DFT results

With r2SCAN, we obtain for the (010) surface plane of ordered AlP0.25As0.5Sb0.25 [Cm] (10.2 Å thick film) an ionization potential (IP) of 5.48 eV. With PBEsol, we obtain for the (11-20) surface plane of ordered Ga0.5Al0.5As0.5Sb0.5 [R3m] (12.6 Å thick film) an ionization potential (IP) of 4.82 eV. Calculations on a (110) thin film of ordered Sc0.5In0.5N (parent-cubic {100} orientation, thickness of about 9 Å, with replacement of the outermost scandium by aluminum) with vdW-DF2 yield an ionization potential (IP) of 4.48 eV. With LDA, we obtain for the (010) surface plane of barium diselenide (BaSe2) [C2/c] (9.6 Å thick film) an ionization potential (IP) of 4.24 eV. Calculations on an isolated sheet of BiSbSeTe2 with HSE06@PBE (remark: doubtful) yield an ionization potential (IP) of 5.27 eV. Calculations on the (010) surface plane of BaSrCuO3 [Imm2] (8.1 Å thick film) with PBE yield an ionization potential (IP) of 2.96 eV. With PBE0@PBE, we obtain for the (010) surface of LaSbO4 [Pbcn] (12.9 Å film) an ionization potential (IP) of 6.89 eV. With r2SCAN, we obtain for the (110) surface plane of ordered KBr0.5I0.5 [P4/mmm] (14.8 Å thick film) an ionization potential (IP) of 5.51 eV. Calculations on an isolated sheet of 3R-gallium selenide (layer number N = 1) with revPBE+D3(BJ) yield an ionization potential (IP) of 5.83 eV. When GaSe (P-6m2) is measured, the ionisation energy is 5.4 eV (ultraviolet photoemission in ultrahigh vacuum). With LDA, we obtain for the (010) surface of TiSiO4 [Cmmm] (9.5 Å film) an ionization potential (IP) of 7.83 eV. Calculations on an isolated sheet of 4H-tin disulfide [P63mc] (layer count 5) with HSE06@PBE (remark: doubtful) yield an ionization potential (IP) of 7.14 eV. In experiments on SnS2 (P-3m1), the ionisation energy is 6.44 eV (single crystal, 300 K, slight surface contamination, possible band bending, XPS). With PBE, we obtain for an isolated sheet of ordered MoS1.5Te0.5 (remark: doubtful) an ionization potential (IP) of 5.00 eV. Calculations on the (010) surface plane of ordered In0.2Ga0.6Al0.2As [Cm] (6.2 Å thick film) with PBE yield an ionization potential (IP) of 5.09 eV. Calculations on the (100) surface plane of ordered Si2.5Ge1.5C [I-4m2] (3.6 Å thick film) with rev-vdW-DF2 yield an ionization potential (IP) of 4.59 eV. With PBE+D3(BJ), we obtain for an isolated sheet of beta-indium monoselenide [P63/mmc] (layer number N = 1) an ionization potential (IP) of 6.00 eV. With HSE06@PBE, we obtain for the (100) surface of HfSnO4 [Cmmm] (6.7 Å film) an ionization potential (IP) of 8.92 eV. With r2SCAN, we obtain for the (100) surface plane of ordered Ge0.25Si0.75 [Pmn21] (d_slab = 3.9 Å, hydrogen termination) an ionization potential (IP) of 5.76 eV. With PBEsol, we obtain for the (11-20) surface of InGaAl2P4 [P3m1] (5.9 Å film) an ionization potential (IP) of 5.66 eV. With HSE06, we obtain for the (11-20) surface of Hg3SeTe2 [P3m1] (9.0 Å film) an ionization potential (IP) of 5.44 eV. Calculations on an isolated sheet of α-tin monoxide (layer number N = 1) with r2SCAN+rVV10 yield an ionization potential (IP) of 5.84 eV. As measured, SnO (P4/nmm) has an ionisation energy of 4.65 eV (film, p-type, measured in air, photoelectron spectroscopy in air). Calculations on the (11-20) surface plane of LaAlH6 [R-3m] (16.1 Å thick film) with PBE yield an ionization potential (IP) of 5.38 eV. With PBEsol, we obtain for the (11-20) surface plane of In2GaP3 [P3m1] (6.1 Å thick film) an ionization potential (IP) of 5.29 eV. Calculations on the (11-20) surface plane of Al2GaP2As [P3m1] (7.8 Å thick film) with SCAN yield an ionization potential (IP) of 5.73 eV. With HSE06@PBE, we obtain for the (11-20) surface plane of Zn2PI [R3m] (8.1 Å thick film) an ionization potential (IP) of 6.01 eV. Calculations on the (11-20) surface plane of AlB2P3 [P3m1] (3.4 Å thick film) with r2SCAN yield an ionization potential (IP) of 5.86 eV. With PBE+D3(BJ), we obtain for an isolated sheet of ordered W0.5Mo0.5Se2 [Pmmn] (layer number N = 1) an ionization potential (IP) of 5.17 eV. Calculations on the (0001) surface of Y2O3 [R-3c] (12.7 Å film) with HSE06@PBE yield an ionization potential (IP) of 4.67 eV. With PBEsol, we obtain for the (10-10) surface plane of wurtzite zinc sulfide (13.1 Å thick film) an ionization potential (IP) of 5.96 eV. As measured, ZnS (phase not stated) has an ionisation energy of 7.5 eV. With rSCAN, we obtain for the (11-20) surface plane of ordered Sc0.5Al0.5N [R-3m] (9.1 Å thick film) an ionization potential (IP) of 3.96 eV. With RPBE, we obtain for the (100) surface of HfO2 [P42/nmc] (10.7 Å film) an ionization potential (IP) of 5.50 eV. With LDA, we obtain for the (11-20) surface of Si5CGe4 [R3m] (3.8 Å film) an ionization potential (IP) of 5.12 eV. Calculations on the (100) surface of stishovite (SiO2) [P42/mnm] (14.7 Å film) with LDA yield an ionization potential (IP) of 8.83 eV. Experiment gives SiO2 (amorphous) an ionisation energy of 9.4 eV.